First-principles data

At the SCAN level, CaCdOS (P6₃mc, No. 186) (uniaxial strain ε = +1.5% along [0001]) shows a volume of 19.6 Å³ per atom.

According to r²SCAN, V10MnCuSi4 (I-42m) (at 5 GPa) has a volume of 12.2 Å³ per atom.

According to rev-vdW-DF2, SeO2 (Pmc21) (remark: doubtful: it relaxed to a cell whose proportions differ from the given one's by over 8%) has a volume of 14.2 Å³ per atom. Experiment gives SeO2 (P42/mbc) a volume of 14.75 Å³/atom (286 K, diffraction).

According to rVV10, C₅H₅I₃Zr (P2₁/m, No. 11) (pressurized to 1.5 GPa) has a volume of 17.3 Å³ per atom.

According to GGA-PBEsol, Ru₂CoAgAl₆ (Amm2, No. 38) (pressurized to 5 GPa) has a volume of 13.3 Å³ per atom.

According to r2SCAN+SOC, Pd₉AgBi₂ (P4/mmm, No. 123) (pressurized to 2 GPa) has a volume of 16.4 Å³ per atom.

At the MACE-MPA-0 (machine-learned potential) level, Y₃MnAl₃Si₂ (P-62m, No. 189) shows a volume of 19.2 Å³ per atom.

According to r²SCAN, Cs₂Hg₂Te₃ (C2/m, No. 12) has a volume of 43.3 Å³ per atom.

According to PET-OMat-S (machine-learned potential), PuPd3C (Pm-3m) has a volume of 16.1 Å³ per atom.

At the PET-OMAD-S (machine-learned potential) level, Cd₂Sn₂Se₃Te (P4mm, No. 99) shows a volume of 25.5 Å³ per atom.

At the rev-vdW-DF2 level, Ti₄SnS₁₀ (C2/m, No. 12) (under biaxial strain of +2.4% in the (001) plane) shows a volume of 20.6 Å³ per atom.

According to AM05, černýite (Cu₂CdSnS₄) (uniaxial strain ε = -1% along [110]) has a volume of 20.9 Å³ per atom.

At the optPBE-vdW level, NiAg4 (Immm) shows a volume of 16.6 Å³ per atom.

According to GGA-PBEsol, LaPdSn₄ (Cmcm, No. 63) has a volume of 24.9 Å³ per atom.

According to MACE-MPA-0 (machine-learned potential), InBPSb (P3m1, No. 156) (uniaxial strain ε = -1.2% along [1-100]) has a volume of 22.3 Å³ per atom.

According to r²SCAN, Cr₂Mn (C2/m, No. 12) (under biaxial strain of -3% in the (010) plane) has a volume of 10.6 Å³ per atom.

According to EAM (force field), Ta2Co (I4/mcm) has a volume of 15.7 Å³ per atom. In experiments on it, the volume is 15.49 Å³/atom (diffraction).

At the r²SCAN level, WGaP (C2, No. 5) (under biaxial strain of +1.5% in the (001) plane) shows a volume of 14.7 Å³ per atom.

According to GGA-PBEsol, Zn₃Sn₃S₄Se₂ (C2/m, No. 12) has a volume of 20.5 Å³ per atom.

According to PET-OMat-S (machine-learned potential), Li₃NbS₂Se₂ (Cmm2, No. 35) has a volume of 29.6 Å³ per atom.

According to PET-OMat-S (machine-learned potential), Pb₅Se₄Te (P6₃/mmc, No. 194) has a volume of 38.3 Å³ per atom.

According to r²SCAN, LuMnOTe₂ (C2/m, No. 12) has a volume of 22.0 Å³ per atom.

According to PET-OMat-S (machine-learned potential), Sr₂Si₃ (Cmcm, No. 63) has a volume of 24.8 Å³ per atom.

According to PET-OMAD-S (machine-learned potential), Cd5MgSe4Te2 (P3m1) has a volume of 29.8 Å³ per atom.